Task: estimate the HSE06+D3(BJ) result for PtSe2 (#166) (external pressure of 1 GPa).
Answer: volume 20.7 Å³ per atom
In the lab, PtSe2 (P-3m1) at ambient pressure shows a volume of 20.18 Å³/atom (diffraction).

Task: estimate the HSE06 result for Li3Lu2ScPt3Sn3 (#44) (in the Li3Lu2ScPt3Ge3 lattice).
Answer: computed band gap 1.33 eV

Task: estimate the HSE06 result for NbRh2Cu (#225).
Answer: bulk modulus 239 GPa

Task: estimate the PBEsol result for In2Ga4Sb5P (#8).
Answer: bulk modulus 51 GPa

Q: What does BEEF-vdW give for Al2GaPO7 (Cm)?
A: The volume is 10.8 Å³ per atom.

Task: estimate the rev-vdW-DF2 result for NiSi (Immm).
Answer: volume 12.5 Å³ per atom
Experiment gives NiSi (Pnma) a volume of 12.15 Å³/atom (diffraction).

Q: What does r²SCAN give for Cs2TlPO4 (Imm2) (remark: doubtful)?
A: The hole mass (harmonic mean over directions) is 3.006 m_e.

Task: estimate the LDA result for Li2GaAlO4 (#82).
Answer: mean electron mass 0.45 electron masses

Q: What does PBEsol give for Co2SnSi2 (#164)?
A: The elastic constant C33 is 351.6 GPa, the elastic constant C44 is 60.84 GPa, the Poisson's ratio (Hill average) is 0.358, the longitudinal speed of sound in a polycrystal is 5.684 km/s, the transverse speed of sound in a polycrystal is 2.676 km/s and the elastic Debye temperature is 374.2 K.

Task: estimate the r²SCAN result for Sr3Al (P4/mmm).
Answer: volume 43.2 Å³ per atom

Task: estimate the PBEsol result for FeAu3 (Pmmn).
Answer: energy of formation 0.13 eV per atom

Task: estimate the PBEsol result for BeAu2SiTe4 (#82) (remark: without LO-TO splitting).
Answer: top optical phonon 440 cm⁻¹